[DD-r2SCANH] AlInPSb (space group Pmm2), Cd_{In} center (site 3 of 3), 1 in 6 (remark: doubtful): net μ_spin per cell = 0.000 μB, maximum local spin moment = 0.000 μB
[HSE06 hybrid DFT] HgCd4S3Te2 (space group Cm): calculated electronic band gap = 0.97 eV
[PBE0] MnHgO3 (space group R-3), V_{Hg}[0] center, 40-atom cell: calculated width of the largest electronic gap close to E_F = 1.925 eV, calculated E_gap (HOMO-LUMO) = 1.114 eV, net μ_spin per cell = 2 μB, maximum local spin moment = 2.775 μB
[HSE06 hybrid DFT] MoW8Nb2 (space group C2/m): calculated electronic band gap = 0.00 eV
[optB88-vdW] PdBaGe3 (space group I4mm), (100) slab, 4.5 Å film: DOS within ~0.2 eV of E_F = 0.682 states/eV per atom
[HSE06 hybrid DFT] Pt3RhCa2Si4 (space group P-4m2), V_{Si}[0] center (site 1 of 3), 40-atom cell: DOS within ~0.4 eV of E_F = 0.322 states/eV per atom
[r2SCAN meta-GGA] ZrLi2O3 (space group Cmmm), (100) slab, 10.5 Å film: surface energy = 1.08 J m⁻²
[r2SCAN+D3(BJ)-ATM] Cu2SiS3 (space group Fdd2), O_{S} center (site 3 of 3), 1 in 12: calculated width of the largest electronic gap close to E_F = 1.241 eV, calculated E_gap (HOMO-LUMO) = 1.241 eV; vs experimental value: undoped Cu2SiS3 (Cc): band gap 2.56 eV (powder)
[DFT (PBEsol)] NaPd3Ge2 (space group Imma), Co substituting for Pd (site 2 of 2), 1 in 18: DOS within ~0.4 eV of E_F = 0.297 states/eV per atom
[MN12-L] TaYSrBaO6 (space group I-4) (remark: doubtful): m_e* = 0.85 m_0
[PET-OMAD-S (machine-learned potential)] Ir6YGe3Si (space group P-6m2), V_{Ge}[0] center, 33-atom cell, from the pure elements: formation enthalpy = 3.01 eV
[r2SCAN meta-GGA] Ga3BN3P (space group P3m1), (11-20) surface, 6.4 Å film: surface energy = 1.49 J m⁻²
[rVV10] Mo2WTa2S10 (space group Cm), ultrathin sheet, 2 layers: calculated electronic band gap = 0.00 eV
[r2SCAN meta-GGA] BiGa2In6 (space group C2/m), (010) slab, 7.0 Å film: DOS within ~0.2 eV of E_F = 0.460 states/eV per atom
[HISS+SOC] LuKO2 (space group P6_3/mmc), (11-20) slab, 8.4 Å film: ionization energy = 4.26 eV
[PET-OMAD-S (machine-learned potential)] BiAlS2 (space group R-3m): volume = 21.5 Å³/atom